crystal  symmetry  method  shear modulus [GPa]  Young's modulus [GPa]  experimental value
CsKPdC2  P41212, #92  DFT-r2SCAN  13  34  -
RbMnN2  Fd-3m, #227  DFT-r2SCAN  44  119  -
CuBe2GaSe4  I-42m, #121  DFT-r2SCAN  42  107  -
HfOBr2  Immm, #71  DFT-r2SCAN  22  54  -
VO2F  Pnma, #62  r2SCAN+rVV10  31  73  -
Co2RhS4  Imma, #74  DFT-r2SCAN  57  146  -
KNaHF  R3m  DFT-r2SCAN  17  43  -
Sr2RhMoO6  I4/m, #87  r2SCAN+U  72  190  -
L12 FeNi3  Pm-3m, #221  DFT-r2SCAN  106  272  -
Li2Sn2S3  R-3m  r2SCAN+rVV10  30  76  -
NiV2N3  P63/mcm, #193  DFT-r2SCAN  168  420  -
MgNi3O7  P-1, #2  DFT-r2SCAN  96  247  -
LaRu2RhB2  Cccm, #66  DFT-r2SCAN  110  282  -
CdZn3Se4  C2, #5  r2SCAN+rVV10  25  66  -
AcBeSi  P63/mmc, #194  DFT-r2SCAN  63  148  -
Cu6HfTaTe7I  Cm, #8  r2SCAN+rVV10  23  56  -
LiBe2GaSe4  I-4, #82  r2SCAN+rVV10  36  90  -
Mg6Se5S  C2/m, #12  DFT-r2SCAN  48  118  -
CaV4O11  C2/m, #12  DFT-r2SCAN  23  55  -
MgCN2  I-42d, #122  r2SCAN+rVV10  140  354  -
Mo3Al2Ge4  C222, #21  DFT-r2SCAN  124  301  -
Cu7Pd2Te12  P-31m, #162  r2SCAN+rVV10  23  63  -
SnSbP  Pbam, #55  r2SCAN+rVV10  18  46  -
Rh3Sn2Sb  P-62m, #189  DFT-PBEsol  63  165  -
LaO  Fm-3m, #225  DFT-PBEsol  68  177  -
LuI3  R-3c, #167  DFT-r2SCAN  14  34  -
BaSn3S4  Pm, #6  r2SCAN+rVV10  23  57  -
α-Ni2SiO4  -  r2SCAN+U  81  208  shear modulus = 79.5 GPa (Brillouin spectroscopy)
YOs2  Fd-3m  DFT-r2SCAN  29.6  84.9  -
AuBiSb  P213, #198  r2SCAN+rVV10  23.7  64.8  -
CsScO(CO3)  P-62m, #189  r2SCAN+rVV10  41  108  -
CaTb3Sc4Te8  R-3m, #166  DFT-r2SCAN  30  77  -